First-principles data

* Mg3BN3 (magnesium boron nitride) in P4/mmm, +0.75% biaxial strain in the (100) plane: DFT-HSE06 c lattice constant 7.918 Å, ρ_calc 2.771 g/cm³, mean nearest-neighbor separation 1.755 Å, shortest Mg–neighbor distance in the first coordination shell 2.028 Å, maximum first-shell bond length around magnesium 2.260 Å, εzz (z normal to the (100) plane) -0.173 % [measured: Mg3BN3 (hexagonal, Mg3BN3(I), low-pressure phase, P63/mmc): density 2.39 g/cm³]
* NbZnGa in P63/mmc: PET-OMat-S (machine-learned potential) V/N 16.0 A^3/atom
* Ti4AlC2O in P-6m2, on the lattice of Ti4GaC2O: MACE-MPA-0 (machine-learned potential) bulk modulus K 154 GPa
* Sn2SeTe, nanosheet, +2% biaxial strain in its plane: vdW-DF3-opt2 electron affinity χ 3.66 eV
* Mn3Fe2Co2 in Cm: DFT-PBEsol cell parameter a 16.03 Å, length of lattice vector b 3.904 Å, c lattice constant 2.394 Å, ρ_calc 8.801 g/cm³, mean nearest-neighbor separation 2.372 Å, β angle of the conventional unit cell 96.60 °
* PbTi2SnO6 in Amm2, -1.5% uniaxial strain along [100]: DFT-r2SCAN (remark: doubtful) harmonic mean of the directional hole effective masses 0.616 m₀
* K2CeAg2S4 in C2/m: DFT-r2SCAN V/N 24.5 A^3/atom
* CoPt in P-3m1, on the lattice of CoNi: PBEsol+SOC electronic density of states near the Fermi level (within about 0.2 eV) 0.662 states/eV per atom, max. atomic spin moment ms 1.629 μ_B, magnitude of the largest atomic orbital magnetic moment 0.053 μ_B [measured: CoPt (P4/mmm): ordered moment 1.7 μB (for Co, on a powder)]